{"compound": "InSb", "space_group": "Cmc21", "experiment": "InSb (F-43m): volume = 33.85 Å³/atom (diffraction)", "method": "r2SCAN", "average volume per atom [Å³/atom]": 35.2}
{"compound": "Nb2CuSi2", "space_group": "Immm, #71", "method": "PBEsol", "average volume per atom [Å³/atom]": 14.3}
{"compound": "CdIn4Sb4S", "space_group": "R3m, #160", "method": "r2SCAN", "average volume per atom [Å³/atom]": 33.4}
{"compound": "BeLiVO4", "space_group": "I-4, #82", "system": "+0.75% (100) biaxial strain", "method": "r2SCAN", "average volume per atom [Å³/atom]": 11.1}
{"compound": "K4PdPtS4", "space_group": "Cm, #8", "method": "r2SCAN", "average volume per atom [Å³/atom]": 24.9}
{"compound": "hexagonal Mg3BN3", "system": "-1% (0001) biaxial strain", "experiment": "unstrained Mg3BN3 (P63/mmc): volume = 12.46 Å³/atom (diffraction)", "method": "r2SCAN", "average volume per atom [Å³/atom]": 12.1}
{"compound": "Pb2CdSSe2", "space_group": "I4mm, #107", "method": "r2SCAN", "average volume per atom [Å³/atom]": 26.6}
{"compound": "PbGe7", "space_group": "I-42m, #121", "method": "WC", "average volume per atom [Å³/atom]": 24.9}
{"compound": "ZnTl2Se4", "space_group": "I-4, #82", "method": "LDA", "average volume per atom [Å³/atom]": 26.2}
{"compound": "Bi4O7", "space_group": "P-1, #2", "system": "+1.5% (100) biaxial strain", "experiment": "unstrained Bi4O7 (P-1): volume = 15.47 Å³/atom (diffraction)", "method": "PBEsol", "average volume per atom [Å³/atom]": 15.7}
{"compound": "In2SnCl2Br2", "space_group": "C2/m, #12", "method": "rVV10", "average volume per atom [Å³/atom]": 32.6}
{"compound": "BaMgCu2P2", "space_group": "P-3m1, #164", "system": "-0.5% (11-20) biaxial strain", "method": "PET-MAD-S 1.6 (machine-learned potential)", "average volume per atom [Å³/atom]": 18.4}
{"compound": "Tl2HgSiSe4", "space_group": "I-42m", "system": "+3% biaxial strain in the (100) plane", "method": "r2SCAN", "average volume per atom [Å³/atom]": 28.7}
{"compound": "Ge2Pb7C", "space_group": "R3m", "method": "optB86b-vdW", "average volume per atom [Å³/atom]": 33.4}
{"compound": "NaLiCd2I6", "space_group": "Cm, #8", "method": "r2SCAN", "average volume per atom [Å³/atom]": 38.5}
{"compound": "Ag2CuSn", "space_group": "Amm2, #38", "method": "SevenNet-l3i5 (machine-learned potential)", "average volume per atom [Å³/atom]": 19.0}
{"compound": "LaNi3Si", "space_group": "P4mm, #99", "method": "MACE-MPA-0 (machine-learned potential)", "average volume per atom [Å³/atom]": 16.0}
{"compound": "TaC", "space_group": "Cmcm, #63", "experiment": "TaC (Fm-3m): volume = 11.04 Å³/atom (diffraction)", "method": "HSE06", "average volume per atom [Å³/atom]": 12.1}
{"compound": "Sc2SnSe4", "space_group": "C2/m, #12", "method": "AM05", "average volume per atom [Å³/atom]": 26.1}
{"compound": "LiHgBr3", "space_group": "C2/m, #12", "system": "-1% (001) biaxial strain", "method": "HSE06+D3(BJ)", "average volume per atom [Å³/atom]": 27.5}
{"compound": "Mg2RuIn2Ga", "space_group": "C2/m", "method": "OFR2", "average volume per atom [Å³/atom]": 19.1}
{"compound": "Cd4Hg2S4TeSe", "space_group": "P1, #1", "method": "r2SCAN", "average volume per atom [Å³/atom]": 27.6}
{"compound": "ZrCoNiSi2", "space_group": "I-4m2, #119", "method": "r2SCAN", "average volume per atom [Å³/atom]": 13.6}
{"compound": "K2PbF6", "space_group": "P-3m1", "method": "PBEsol", "average volume per atom [Å³/atom]": 16.2}